DFT results

Sc2O3 (#167), at 6 GPa / r²SCAN / mean electron mass 1.69 m_e
In2GaAl2P5 (#160) / SevenNet-l3i5 (machine-learned potential) / energy of formation -0.41 eV/atom
Nb4BPTe2 (#164), -1.5% biaxial strain in the (0001) plane / GGA-PBE / volume 17.9 Å³/atom
HfSi7C8 (P3m1) / GFN1-xTB (tight binding) / mean electron mass 4.94 m_e
CoNiAl (I4mm), -1.5% uniaxial strain along [110] / GGA-PBE / net moment 0.30 μB/atom
ordered Ge0.9Si0.1 (#119), +0.75% shear strain between [100] and [001] / PBE+D3(BJ) / lowest optical phonon at the zone centre (negative if imaginary) 60.85 cm⁻¹
Ta3W2C5 (#12), -4.5% biaxial strain in the (001) plane / GGA-PBEsol / longest distance from Ta to its first shell of neighbours 2.237 Å / strain normal to the (001) plane 3.600 %
Au2V3S6Te (#189), on the lattice of Ag2V3S6Te / rSCAN (remark: doubtful: the average over energy may be far from the value at the Fermi level itself, and can even change the other way) / density of states within about 0.4 eV of the Fermi level 0.445 states/eV per atom
Li2F (P-3m1) / GGA-PBE / density 1.496 g/cm³ / mean distance to the nearest neighbour 2.039 Å / lattice constant a 2.887 Å / lattice constant c 5.055 Å / mean distance from the Li site to its 3 nearest neighbours 2.039 Å
Y2Mn3Ge5 (#72) / GGA-PBE / net moment 0.08 μB/atom
PdAg4Cd2In (#166) / BLYP / density of states within about 0.2 eV of the Fermi level 0.307 states/eV per atom
AlBAs2 (#187) / r2SCAN+D3(BJ) / density of states within about 0.2 eV of the Fermi level 0.054 states/eV per atom
Rb4PtPdF12 (R-3m), at 6 GPa / PET-MAD-S 1.6+D3(BJ) (machine-learned potential) / volume 14.3 Å³/atom
spinel CdGa2O4 (#227) / GGA-PBEsol / hole mass (harmonic mean over directions) 1.474 m_e
C (#148) / revPBE / volume 5.7 Å³/atom; vs lab value: C (Fd-3m): volume 5.67 Å³/atom (diffraction)
ordered In0.5Ga0.5S, free-standing 2D crystal / HSE06@PBE (remark: doubtful) / electron affinity 4.42 eV
BaSrCd4Si4 (#8) / GGA-PBEsol / energy of formation -0.20 eV/atom
ordered Si0.125Ge0.875 (#215), +2% biaxial strain in the (110) plane / Tersoff (force field) / volume 23.0 Å³/atom
chalcopyrite ZnGeAs2 (I-42d), -0.5% biaxial strain in the (110) plane / HSE06@PBE / calculated band gap 0.95 eV; vs lab value: unstrained ZnGeAs2 (I-42d): band gap 1.15 eV
GeSi5N8 (Pm), +1.5% uniaxial strain along [010] / GFN1-xTB (tight binding) / hole mass (harmonic mean over directions) 1.801 m_e / energy relative to the unstrained cell 2.484 meV/atom / uniaxial stress, positive in tension 4.559 GPa
ScAlAs2 (P3m1) / HSE / calculated band gap 2.27 eV
hcp Y / GGA-PBE / volume 32.7 Å³/atom; vs lab value: volume 33.01 Å³/atom (diffraction)
SrTiO3 (#38), at 1.5 GPa / HSEsol / calculated band gap 3.25 eV; vs lab value: SrTiO3 (Pm-3m) at ambient pressure: band gap 3.2 eV (bulk)
WSSe, free-standing 2D crystal, +3% biaxial strain in its plane / AM05 (remark: without LO-TO splitting) / top optical phonon 403 cm-1